Compound	Symmetry	System	Theory	Remark	Result	measured
V6Ni7	R-3m	neutral Ni vacancy (6-fold site), Ni-rich limit, 52-atom supercell	r²SCAN	-	formation energy 1.9 eV	-
V5RuFe4	P4/mmm	-	r²SCAN	doubtful	formation energy -0.1 eV/atom	-
Pb2SeTe	P4/nmm	(110) surface, 9.4 Å film	HSE12	-	calculated band gap 1.3 eV	bulk PbSe0.5Te0.5 (alloy, Fm-3m): band gap 0.3 eV (300 K, optical gap)
Au4Cu2Zn3	-	(001)-oriented film, about 12 Å thick, orientation given in the ordered crystal's axes, with cadmium in place of the outermost gold	r²SCAN	-	density of states within about 0.2 eV of the Fermi level 0.313 states/eV per atom	-